Task: estimate the BLYP+SOC result for a sheet of PbSn3O4 (remark: doubtful).
Answer: ionization energy 5.10 eV

Task: estimate the DFT (PBEsol) result for trigonal Li2F in P-3m1, No. 164.
Answer: volume 11.8 Å³/atom

Q: What does DFT (PBEsol) give for Ga5InN6 in P3m1 (remark: doubtful: it includes the strain energy of another functional's geometry)?
A: The formation energy is -0.60 eV/atom.

Task: estimate the DFT (r2SCAN) result for wurtzite MgS in P63mc (remark: without LO-TO splitting).
Answer: highest zone-center phonon frequency 340 cm-1
In the lab, MgS (Fm-3m) shows a highest zone-centre phonon of 240 cm⁻¹ (infrared spectroscopy).

Q: What does DFT (PBE) give for rock-salt ZrC in Fm-3m (remark: without LO-TO splitting)?
A: The highest zone-center phonon frequency is 425 cm-1.
As measured, it has a zone-centre TO phonon of 13 THz (zone-centre optical mode, TO and LO not distinguished).

Task: estimate the LDA (VWN)+SOC result for MnP-type PdGe in Pnma.
Answer: density of states within about 0.2 eV of the Fermi level 0.253 states/eV per atom

Task: estimate the PET-MAD-S 1.6 (machine-learned potential) result for rhombohedral CsAsF6 in R-3, No. 148.
Answer: volume 16.8 Å³/atom

Q: What does DFT (PBEsol) give for inverse perovskite Sc3InN (under biaxial strain of +1% in the (001) plane, other dimensions fixed)?
A: The density of states within about 0.2 eV of the Fermi level is 0.475 states/eV per atom, the energy relative to the unstrained cell is 2.856 meV/atom and the mean in-plane stress, positive in tension is 2.734 GPa.

Task: estimate the DFT (LDA) result for tetragonal Zr5CN4 in I4/m, No. 87.
Answer: volume 11.8 Å³/atom

Q: What does DFT (r2SCAN) give for beta-Ag2Te ([010]–[100] shear strain: +4.5%)?
A: The theoretical band gap is 0.00 eV.
In the lab, Ag2Te (P21/c) shows a band gap of 0.03 eV (p-type sample, from transport analysis assuming acoustic phonon scattering (r = 0)).

Q: What does PBE+U give for orthorhombic SrGeVO4 in Pnma, No. 62?
A: The theoretical gap between filled and empty bands at the mesh's k-points, which can be wider than the band gap (0 if under 0.1 eV) is 1.17 eV.

Task: estimate the rSCAN result for a two-dimensional structure of BiSbTe3.
Answer: ionization energy 5.31 eV

Q: What does MACE-MPA-0 (machine-learned potential) give for SnSeClI in Cm (remark: doubtful: it includes the strain energy of another functional's geometry)?
A: The formation energy is -0.38 eV/atom.

Task: estimate the DFT (PBEsol) result for AgScS2 in R3m (remark: without LO-TO splitting).
Answer: highest zone-center phonon frequency 370 cm-1

Q: What does LAK give for monoclinic GeCSn6 in Cm, No. 8?
A: The density of states within about 0.2 eV of the Fermi level is 0.162 states/eV per atom.

Task: estimate the DFT (PBE) result for L10 PtZn in P4/mmm (at 3 GPa).
Answer: density of states within about 0.2 eV of the Fermi level 0.221 states/eV per atom and mean Fermi velocity 11.48 10⁵ m/s